According to PET-OMat-S+D3(BJ) (machine-learned potential), InPS4 (I-4) has a single-crystal elastic constant C44 of 21.78 GPa, a Poisson's ratio νH in the Hill approximation of 0.277, a polycrystalline longitudinal elastic wave velocity vl of 3.474 km/s, a polycrystalline shear wave velocity of 1.930 km/s and an elastic Debye temperature θD of 223.1 K. As measured, InPS4 (I-4) has a C44 of 22.8 GPa (Brillouin scattering). At the PET-OMAD-S (machine-learned potential) level, trigonal InScN₂ (P3m1) shows a single-crystal elastic constant C44 of 43.90 GPa, a Poisson's ratio νH in the Hill approximation of 0.349, a polycrystalline longitudinal elastic wave velocity vl of 6.185 km/s, a polycrystalline shear wave velocity of 2.979 km/s and an elastic Debye temperature θD of 406.4 K. According to GGA-PBEsol, NaCl-type barium selenide (at 1.5 GPa) has a single-crystal elastic constant C44 of 14.65 GPa, a Poisson's ratio νH in the Hill approximation of 0.282, a polycrystalline longitudinal elastic wave velocity vl of 3.865 km/s, a polycrystalline shear wave velocity of 2.131 km/s and an elastic Debye temperature θD of 218.4 K. At the PET-OMAD-S (machine-learned potential) level, trigonal HgCdMgS₃ (P3m1) shows a single-crystal elastic constant C44 of 13.71 GPa, a Poisson's ratio νH in the Hill approximation of 0.376, a polycrystalline longitudinal elastic wave velocity vl of 3.976 km/s, a polycrystalline shear wave velocity of 1.771 km/s and an elastic Debye temperature θD of 205.8 K. At the PET-OMAD-S (machine-learned potential) level, trigonal Cd₂CaAs₂ (P-3m1) shows a single-crystal elastic constant C44 of 26.52 GPa, a Poisson's ratio νH in the Hill approximation of 0.268, a polycrystalline longitudinal elastic wave velocity vl of 3.986 km/s, a polycrystalline shear wave velocity of 2.245 km/s and an elastic Debye temperature θD of 259.8 K. According to PET-OMAD-S (machine-learned potential), hexagonal Nb₂BAs (P6₃/mmc) has a single-crystal elastic constant C44 of 166.6 GPa, a Poisson's ratio νH in the Hill approximation of 0.242, a polycrystalline longitudinal elastic wave velocity vl of 6.548 km/s, a polycrystalline shear wave velocity of 3.818 km/s and an elastic Debye temperature θD of 515.8 K. According to GGA-PBEsol, tetragonal niobium phosphide (I4₁md) (at 3 GPa) has a single-crystal elastic constant C44 of 112.8 GPa, a Poisson's ratio νH in the Hill approximation of 0.270, a polycrystalline longitudinal elastic wave velocity vl of 7.444 km/s, a polycrystalline shear wave velocity of 4.180 km/s and an elastic Debye temperature θD of 557.7 K. Measurements on NbP (tetragonal non-centrosymmetric, I41md) at ambient pressure find a C44 of 109 GPa (single crystal, 77 K, ultrasound pulse-echo). According to PET-OMAD-S (machine-learned potential), calcite-type lutetium borate has a single-crystal elastic constant C44 of 26.22 GPa, a Poisson's ratio νH in the Hill approximation of 0.371, a polycrystalline longitudinal elastic wave velocity vl of 4.757 km/s, a polycrystalline shear wave velocity of 2.151 km/s and an elastic Debye temperature θD of 319.1 K. At the PET-OMat-S (machine-learned potential) level, BeCuS2 (P-4m2) shows a single-crystal elastic constant C44 of 39.35 GPa, a Poisson's ratio νH in the Hill approximation of 0.340, a polycrystalline longitudinal elastic wave velocity vl of 5.916 km/s, a polycrystalline shear wave velocity of 2.912 km/s and an elastic Debye temperature θD of 386.6 K. According to LDA, wurtzite mercury telluride has a single-crystal elastic constant C44 of 11.87 GPa, a Poisson's ratio νH in the Hill approximation of 0.364, a polycrystalline longitudinal elastic wave velocity vl of 2.865 km/s, a polycrystalline shear wave velocity of 1.326 km/s and an elastic Debye temperature θD of 137.8 K. As measured, HgTe (F-43m) has a Poisson's ratio of 0.35 (290 K, Hill average from single-crystal stiffnesses) and a longitudinal speed of sound of 2.76 km/s (298 K). As measured, HgTe (zincblende, F-43m) has a Debye temperature of 143 K (T → 0 limit, from elastic constants, ultrasonic pulse superposition). According to PET-OMat-S (machine-learned potential), rhombohedral calcium cyanamide (R-3m) has a single-crystal elastic constant C44 of 10.82 GPa and a Poisson's ratio νH in the Hill approximation of 0.348. At the PET-OMAD-S (machine-learned potential) level, trigonal GaYN₂ (P3m1) shows a single-crystal elastic constant C44 of 31.66 GPa, a Poisson's ratio νH in the Hill approximation of 0.375, a polycrystalline longitudinal elastic wave velocity vl of 5.803 km/s, a polycrystalline shear wave velocity of 2.597 km/s and an elastic Debye temperature θD of 356.6 K. According to GGA-PBEsol, cubic MoW₂Ta (F-43m) has a single-crystal elastic constant C44 of 112.8 GPa, a polarization-averaged intraband plasma energy of 7.276 eV, a mean ρ0 × λ over crystal directions of 8.334 10⁻¹⁶ Ω m², a Poisson's ratio νH in the Hill approximation of 0.305, a polycrystalline longitudinal elastic wave velocity vl of 5.216 km/s and a polycrystalline shear wave velocity of 2.763 km/s. According to GGA-PBEsol, chalcopyrite copper gallium diselenide has a single-crystal elastic constant C44 of 42.12 GPa, a Poisson's ratio νH in the Hill approximation of 0.310, a polycrystalline longitudinal elastic wave velocity vl of 4.459 km/s, a polycrystalline shear wave velocity of 2.340 km/s and an elastic Debye temperature θD of 280.1 K. Experimentally, CuGaSe2 (I-42d) has a Debye temperature of 275 K (chalcopyrite). At the PET-OMAD-S (machine-learned potential) level, tetragonal Al₃GaAs₄ (P-4m2) shows a single-crystal elastic constant C44 of 48.02 GPa, a Poisson's ratio νH in the Hill approximation of 0.268, a Vickers hardness (empirical model) of 5.517 GPa, a polycrystalline longitudinal elastic wave velocity vl of 5.307 km/s, a polycrystalline shear wave velocity of 2.990 km/s and an elastic Debye temperature θD of 348.9 K. At the r²SCAN level, cubic zirconium trialuminide (Pm-3m) (on the lattice of ZrIr3) shows a single-crystal elastic constant C44 of 116.3 GPa, a polarization-averaged intraband plasma energy of 7.079 eV, a mean ρ0 × λ over crystal directions of 9.304 10⁻¹⁶ Ω m², a Poisson's ratio νH in the Hill approximation of 0.237, a polycrystalline longitudinal elastic wave velocity vl of 8.005 km/s and a polycrystalline shear wave velocity of 4.697 km/s. Experimentally, unstrained ZrAl3 (I4/mmm) has a Poisson's ratio of 0.19 (single crystal).